TiPtS2Se2 (space group P-3m1) | DFT-HSE06 | calculated smallest valence-to-conduction band gap at the same k-point 0.452 eV
Ga5AlP3As3 (space group P3m1) | r2SCAN-L | calculated smallest valence-to-conduction band gap at the same k-point 1.172 eV
HfZr3Se12 (space group Cm), +1.5% uniaxial strain along [010] | r2SCANh | calculated smallest valence-to-conduction band gap at the same k-point 1.596 eV
beta-acetonitrile (C$_{2}$H$_{3}$N), at 3 GPa | HSE06+D3 | calculated smallest valence-to-conduction band gap at the same k-point 7.939 eV | directionally averaged hole effective mass (harmonic mean) 1.424 m_0
C$_{2}$N$_{2}$S$_{3}$ (space group Pnma, no. 62), at 4 GPa | HSE12s | calculated smallest valence-to-conduction band gap at the same k-point 3.679 eV | directionally averaged hole effective mass (harmonic mean) 1.818 m_0
Hg$_{2}$MgTe$_{5}$Zn$_{2}$ (space group Cm, no. 8) | DFT-HSE06 | calculated smallest valence-to-conduction band gap at the same k-point 1.306 eV
CsP$_{3}$Zn$_{4}$ (space group R$\bar{3}$m, no. 166) | HSE12 | calculated smallest valence-to-conduction band gap at the same k-point 1.562 eV
rutile SnO2 (space group P42/mnm), +3% biaxial strain in the (100) plane, other dimensions held | B3LYP | calculated smallest valence-to-conduction band gap at the same k-point 2.423 eV; vs measured: unstrained SnO2 (P42/mnm): band gap 3.6 eV (300 K, optical)
Al$_{4}$As$_{3}$CdSbSe (space group Pm, no. 6), (100)-plane biaxial strain: +2.25%, cell clamped out of plane | DFT-HSE06 | calculated smallest valence-to-conduction band gap at the same k-point 1.388 eV | directionally averaged hole effective mass (harmonic mean) 0.296 m_0 | energy relative to the unstrained structure 11.93 meV atom⁻¹ | mean in-plane stress (negative in compression) 3.325 GPa
O$_{6}$Pb$_{2}$SnZr (space group Pm, no. 6), -0.75% (001) biaxial strain | HSE06@PBE | calculated smallest valence-to-conduction band gap at the same k-point 3.902 eV
Al2PAs (space group Pmn21), +2.4% uniaxial strain along [010], other dimensions held | evGW0@r2SCAN | calculated smallest valence-to-conduction band gap at the same k-point 2.568 eV
InS$_{5}$ScTe (space group P1, no. 1), lattice fixed to that of InGaTeS$_{5}$ | DFT-PBEsol | calculated smallest valence-to-conduction band gap at the same k-point 1.446 eV
NiZn2O4 (space group Imma), -2.25% biaxial strain in the (010) plane | DFT-HSE06 (remark: doubtful) | calculated smallest valence-to-conduction band gap at the same k-point 0.954 eV
MoNb$_{2}$O$_{8}$ (space group Cmm2, no. 35), -3.6% uniaxial deformation along [010], cell otherwise fixed | WC | calculated smallest valence-to-conduction band gap at the same k-point 1.637 eV
AuF$_{6}$V (space group R$\bar{3}$, no. 148), under uniaxial strain of +1% in the [0001] direction | DFT-r2SCAN | calculated smallest valence-to-conduction band gap at the same k-point 0.818 eV
CsNa$_{2}$SbSe$_{4}$ (space group I$\bar{4}$2m, no. 121), under uniaxial strain of +1.6% in the [100] direction | rSCAN | calculated smallest valence-to-conduction band gap at the same k-point 2.041 eV
O$_{3}$ScY (space group Pnma, no. 62), under uniaxial strain of +1% in the [100] direction | DD-PBE0 | calculated smallest valence-to-conduction band gap at the same k-point 6.585 eV | median optical transition energy 10.56 eV
Hg$_{2}$MgS$_{3}$ (space group Cc, no. 9), under uniaxial strain of -2.4% in the [010] direction | DFT-HSE06 | calculated smallest valence-to-conduction band gap at the same k-point 1.626 eV | energy relative to the unstrained structure 2.450 meV atom⁻¹ | σ$_{uniaxial}$ (tensile > 0) -1.298 GPa
Al$_{5}$GaIn$_{2}$S$_{4}$Te$_{4}$ (space group Cm, no. 8), +2.4% (100) biaxial strain | HSE06+D3 | calculated smallest valence-to-conduction band gap at the same k-point 0.914 eV | energy relative to the unstrained structure 8.891 meV atom⁻¹ | mean in-plane stress (negative in compression) 2.100 GPa
AlGa$_{2}$N$_{2}$P (space group Imm2, no. 44), +1% (010) biaxial strain | DFT (LDA) | calculated smallest valence-to-conduction band gap at the same k-point 0.286 eV
stannite CdCu$_{2}$GeSe$_{4}$ (space group I$\bar{4}$2m, no. 121), +2% (001) biaxial strain | DFT-r2SCAN (remark: doubtful: the gap is so narrow that the bands may be crossed or inverted) | calculated smallest valence-to-conduction band gap at the same k-point 0.033 eV; vs measured: unstrained CdCu2GeSe4 (α, stannite type, I-42m): band gap 1.2 eV
N (space group P6$_{3}$/mmc, no. 194), -2% (0001) biaxial strain | HSE06+D3 | calculated smallest valence-to-conduction band gap at the same k-point 9.267 eV; vs measured: N2 (Pa-3): optical gap 8.5 eV (film, 6 K, VUV absorption)
Na$_{2}$O$_{4}$Se (space group Cmcm, no. 63), under uniaxial strain of -1.5% in the [010] direction | DFT-PBEsol | calculated smallest valence-to-conduction band gap at the same k-point 3.509 eV
chalcopyrite AgAlSe$_{2}$, under uniaxial strain of -1.6% in the [110] direction | DFT-PBEsol | calculated smallest valence-to-conduction band gap at the same k-point 1.092 eV; vs measured: unstrained AgAlSe2 (I-42d): band gap 2.55 eV